Benchmark for Na2Ba6Mn2Ru2O17 (P63/mmc)

Volume
- calculated, r2SCAN+U: 15.02 Å³/atom
- expt.: 15.00 Å³/atom (diffraction)